Calculated properties

GdScO3 (Pnma) was studied in PBEsol (remark: without LO-TO splitting), where its ω_max(Γ) equals 654 cm-1. In experiments on it, the highest zone-centre phonon is 669 cm⁻¹ (single crystal, polarized Raman scattering at room temperature).